First-principles data

According to r2SCAN, AuCu3-type LuPd3 has a cell volume per atom of 17 Å³ per atom. In experiments on it, the volume is 16.35 Å³/atom (diffraction).
According to revPBE+D3, LaB4 in P4/mbm has a cell volume per atom of 11 Å³ per atom. As measured, LaB4 (P4/mbm) has a volume of 11.21 Å³/atom (diffraction).
According to HSE06, Ca(OH)2 in P-3m1 has a cell volume per atom of 11 Å³ per atom. When it is measured, the volume is 10.96 Å³/atom (diffraction).
At the r²SCAN+rVV10 level, KV2O4(IO3)3 in Ima2 shows a cell volume per atom of 15 Å³ per atom. Measurements on it find a volume of 15.30 Å³/atom (293 K, diffraction).
At the rev-vdW-DF2 level, CsCl-type TmAu in Pm-3m shows a cell volume per atom of 22 Å³ per atom. When it is measured, the volume is 21.80 Å³/atom (diffraction).
According to optB88-vdW, ZrB12 in Fm-3m has a cell volume per atom of 8 Å³ per atom. In the lab, ZrB12 (Fm-3m) shows a volume of 7.82 Å³/atom (293 K, diffraction).
At the HSE06 level, beta-Ba2TiO4 shows a cell volume per atom of 18 Å³ per atom. When Ba2TiO4 (P21/c) is measured, the volume is 17.65 Å³/atom (diffraction).
According to B3LYP, KInS2 in C2/c has a cell volume per atom of 30 Å³ per atom. In experiments on it, the volume is 27.91 Å³/atom (diffraction).
According to r²SCAN+rVV10, chromium boride (Cr3B4) in Immm has a cell volume per atom of 8 Å³ per atom. In experiments on it, the volume is 8.20 Å³/atom (diffraction).
At the rev-vdW-DF2 level, cesium silver telluride (CsAg5Te3) in P42/mnm shows a cell volume per atom of 27 Å³ per atom. Experiment gives it a volume of 27.51 Å³/atom (diffraction).
At the AM05 level, tetragonal U3Si shows a cell volume per atom of 18 Å³ per atom. Experiment gives U3Si (I4/mcm) a volume of 19.77 Å³/atom (diffraction).
At the vdW-DF-cx level, A15 Ti3Ir in Pm-3n shows a cell volume per atom of 15 Å³ per atom. Experimentally, Ti3Ir (Pm-3n) has a volume of 15.71 Å³/atom (diffraction).
At the MS2 level, HgSb4S8 in C2/c shows a cell volume per atom of 24 Å³ per atom. Experiment gives it a volume of 24.23 Å³/atom (diffraction).
At the BEEF-vdW level, BiTeCl in P63mc shows a cell volume per atom of 37 Å³ per atom.
At the r2SCAN level, sphene (CaTiSiO5) in C2/c shows a cell volume per atom of 12 Å³ per atom. As measured, CaTiSiO5 (C2/c) has a volume of 11.43 Å³/atom (diffraction).
According to rVV10, monoclinic GeP has a cell volume per atom of 22 Å³ per atom. As measured, it has a volume of 20.75 Å³/atom (90 K, diffraction).